MgSiO3 post-perovskite (space group Cmcm) by r2SCAN+D4 (remark: without LO-TO splitting) -> highest zone-center phonon 835 cm⁻¹; vs measured: MgSiO3 (R-3): highest zone-centre phonon 802 cm⁻¹ (powder, 293 K, Raman spectroscopy)
Na2SrCdCl6 (space group Fm-3m) by GGA-PBEsol (remark: without LO-TO splitting) -> highest zone-center phonon 300 cm⁻¹